Calculated properties

## V2AlC MAX phase (P63/mmc)
r²SCAN results
E$_f$: -0.62 eV/atom
experiment: formation enthalpy -188.3 kJ/mol, or -0.4879 eV/atom (298 K, from measured equilibrium temperature)

## tetragonal Ga$_3$AlP$_4$ (I-42m, No. 121)
GGA-PBEsol results
ρ: 3.702 g/cc
average nearest-neighbour interatomic distance: 2.357 angstrom
a: 5.446 angstrom
cell parameter along the c axis: 10.89 angstrom
average Al-site bond length (4 nearest neighbors): 2.363 angstrom